Simulation summary

Calculations on a (221)-oriented surface of cubic LiMn₂Ga (F4̄3m) with r²SCAN yield a γ_surf of 1.4 J m⁻². Calculations on Mg5CBi2 (Cmc21) with r2SCAN+rVV10 yield a formation energy from the elements of -0.1 eV per atom. Calculations on Cs18CrAs14O4I10 (P1) with r2SCAN+rVV10 yield a net spin moment of 0.0 Bohr magnetons per atom. Calculations on triclinic W₂MoO₇ (P1) with r2SCAN+U+rVV10 yield a cell volume per atom of 12 A^3/atom. Calculations on Y2VMoO6 (R3) with r2SCAN+U yield a formation energy from the elements of -3.1 eV per atom. Calculations on the (211) surface of TiMnH (Pmma) with r²SCAN yield a γ_surf of 1.8 J m⁻². Calculations on tetragonal FeSbO₄ (I4₁md) with HSE06 yield a HSE06 mean altermagnetic band splitting of 0.156 eV. Calculations on orthorhombic ordered Mg₀.₅Cd₀.₅Se (Pna2₁) (light: 450, lifetime: 1, gap: HSE06, bands: semilocal) with AMSET (on r2SCAN's bands) yield an electron drift mobility in the PV cell of 182.2 cm²/Vs and a hole mobility in the cell of 10.7 cm²/Vs. With r²SCAN, we obtain for Ba3Zn2O5 (Pbca) a formation energy from the elements of -2.3 eV per atom. With HSE06, we obtain for orthorhombic Li₃Mg₂OsO₆ (Fddd) a cell volume per atom of 9 A^3/atom. With r2SCAN+rVV10, we obtain for orthorhombic BiNbO₄ (Cmcm) a cell volume per atom of 14 A^3/atom. In experiments on BiNbO4 (P-1), the volume is 13.55 Å³/atom (diffraction). Calculations on rhombohedral Hf₂Ti₅ (R3̄m) with r²SCAN yield a cell volume per atom of 19 A^3/atom. With r2SCAN+rVV10, we obtain for a (101)-oriented surface of α-TeO₂ (P4₁2₁2) a valence band maximum below the vacuum level of 6.4 eV. Calculations on monoclinic Ti₃CrCo₄Si₄ (Pm) with r²SCAN yield a shear modulus G of 115 GPa and an elastic modulus (E) of 282 GPa. Calculations on tetragonal WNF (P4/nmm) with r²SCAN yield a mass density of 10.18 g cm⁻³, a formation energy ΔEcp relative to the most competing phases of 278 meV atom⁻¹, an E_coh of 5.71 eV per atom and a N(EF) of 0.27 per eV per atom. With derived from AFQMC on cohesion (with the RPA's size correction), we obtain for monoclinic CaZn₃O₄ (Cm) a correlation contribution to E_coh of 1.58 eV per atom. Calculations on tetragonal Fe₅SiB₂ (I4/mcm) with r²SCAN yield a shear modulus G of 126 GPa and an elastic modulus (E) of 314 GPa. With r2SCAN+U+rVV10, we obtain for monoclinic Bi₂VO₄ (C2/c) a net spin moment of 0.0 Bohr magnetons per atom. With r²SCAN, we obtain for tetragonal NaAgSe (P4/nmm) a relative energy of the half-Heusler phase of 56 meV atom⁻¹. With r²SCAN, we obtain for a (110)-oriented surface of tetragonal GaTiSbO₆ (P4₂nm) a valence band maximum below the vacuum level of 7.9 eV. With r2SCAN+U, we obtain for monoclinic SrMn₃O₄ (P2₁) a cell volume per atom of 13 A^3/atom. Calculations on rhombohedral MgFe₂O₄ (R3̄m) with r²SCAN yield a stabilisation energy of the lowest-energy order found (collinear or non-collinear) with respect to the candidate's own magnetic order of 22.6 meV per magnetic atom, a non-collinear energy gain ΔE at fixed cell and atomic positions of 28.2 meV per magnetic atom, an angle between the closest noncollinear magnetic moments of 120 degrees, a stabilisation energy of non-collinear magnetic order with respect to the lowest-energy collinear order of 22.6 meV per magnetic atom, an energy lowering from the most stable planar or collinear to a non-coplanar spin structure of 0.0 meV per magnetic atom and an energy gain of the most stable spin configuration, collinear or otherwise, over ferromagnetic alignment of 288 meV per magnetic atom. With r²SCAN, we obtain for monoclinic Sr₃Er₂Ru₁₂O₃₆ (Pm) (remark: 4f moments left out) a largest local moment of 1.17 Bohr magnetons and a magnetisation μ0M of 0.00 T. With r2SCAN+rVV10, we obtain for monoclinic RhZrSbSe₅ (C2/m) a cell volume per atom of 24 A^3/atom. Calculations on monoclinic Ca₃La₂N₄ (Cc) with r²SCAN yield a cell volume per atom of 19 A^3/atom. Calculations on tetragonal Cr₂UO₆ (P4₂/mnm) with r2SCAN+U yield a shear modulus G of 85 GPa and an elastic modulus (E) of 222 GPa. Calculations on tetragonal Nb₇B₂ (P4/m) with r²SCAN yield a mass density of 8.17 g cm⁻³, a formation energy ΔEcp relative to the most competing phases of 60 meV atom⁻¹, an E_coh of 6.71 eV per atom and a N(EF) of 0.73 per eV per atom. With r²SCAN, we obtain for orthorhombic Ta₂₀Os₇Au₃ (Amm2) a formation energy from the elements of -0.3 eV per atom. Calculations on orthorhombic LiCu₃Mn₅O₁₂ (I2₁2₁2₁) with HSE06 yield a calculated band gap of 0.9 eV. Calculations on CaIr5Si3 (P63/m) with r²SCAN yield a cell volume per atom of 15 A^3/atom. Calculations on hexagonal Sc₇N (P6₃/mmc) with r²SCAN yield a formation energy from the elements of -0.5 eV per atom. With r2SCAN+rVV10, we obtain for monoclinic RuSbTe₄ (Pm) (no spin) a cell volume per atom of 28 A^3/atom.